Calculated properties

| Formula | Space group | System | Theory | Remark | Result | experiment |
|---|---|---|---|---|---|---|
| AgGaSnSe<sub>4</sub> | I-4 | - | the study of doping limits (r2SCAN+rVV10, against HSE06's band edges) | - | n-type pinning energy below the CBM 0.592 eV; VBM-referenced Fermi energy at the hole-doping limit 0.48 eV | - |
| CuMg<sub>2</sub>InSe<sub>4</sub> | Cm | - | r2SCAN+rVV10 | - | bulk modulus B<sub>0</sub> 55 GPa | - |
| V<sub>20</sub>GaSi<sub>4</sub>C<sub>7</sub> | Cmm2 | - | r2SCAN | - | bulk modulus B<sub>0</sub> 242 GPa | - |
| CoSbSe | P2/m | (10-1) surface | r2SCAN | - | work function 4.67 eV | - |
| ZrSnF<sub>6</sub> | Fm-3m | - | HSEsol | - | magnetization M 0.00 μ_B/atom | - |
| Ta<sub>2</sub>Nb<sub>2</sub>Pd | I4/mmm | - | r2SCAN | - | average volume per atom 17.5 Å³ per atom | - |
| Nb<sub>2</sub>RuIr<sub>3</sub> | Cmmm | - | r2SCAN | - | average volume per atom 15.1 Å³ per atom | - |
| NiGeSb(100) | P2<sub>1</sub>/c | - | r2SCAN | on (100), O next to Sb, H to Ni | r²SCAN barrier height ΔE‡ for dissociating adsorbed H<sub>2</sub>O 1.06 eV; DFT-r2SCAN reaction barrier for H<sub>2</sub>O dissociation starting from the free molecule and clean surface 0.85 eV; r2SCAN final-state (FS) energy of H<sub>2</sub>O split into neighbouring adsorbates -0.01 eV; transition-state energy E<sub>TS</sub> for dissociative adsorption of H<sub>2</sub>O (r²SCAN) 0.85 eV | - |
| chromium dioxide | Pnma | - | r2SCAN | - | bulk modulus B<sub>0</sub> 135 GPa | CrO2 (P42/mnm): bulk modulus 235 GPa (powder, high-pressure X-ray diffraction) |
| CoNiSi2 | P21/m | (011) surface, no spin | r2SCAN | - | work function 4.55 eV | - |
| calcium hafnate | R-3 | - | r2SCAN | - | bulk modulus B<sub>0</sub> 142 GPa | - |
| Sr<sub>4</sub>Bi<sub>2</sub>O | I4mm | Li at an interstitial site | a hydrogen-like model (on r2SCAN+rVV10's band mass) | a hydrogen-like estimate | donor ionization energy ΔE<sub>D</sub> from the conduction band edge 0.01 eV; deepest defect level measured from the nearest band edge 0.01 eV | - |
| CdSnAsP | I2<sub>1</sub>2<sub>1</sub>2<sub>1</sub> | Na at an interstitial site | the study of a defect (r2SCAN+rVV10, against HSE06's band edges) | - | defect formation energy for a midgap Fermi level, minimized over the allowed atomic chemical potentials 0.66 eV; interstitial formation energy at mid-gap (elemental reference) -0.39 eV | - |
| Zr<sub>5</sub>N<sub>2</sub>(201) | C2/c | - | r2SCAN+rVV10 | - | specific surface energy 2.38 J m-2 | - |
| CdCo<sub>16</sub>Ge<sub>7</sub>O<sub>32</sub> | Cm | - | HSE06 | - | ρ<sub>calc</sub> 5.87 g/cc; formation energy with respect to competing phases 35 meV per atom | - |
| Ti<sub>2</sub>Mn<sub>3</sub>Si(0001) | P6<sub>3</sub>/mmc | - | r2SCAN | - | specific surface energy 2.57 J m-2 | - |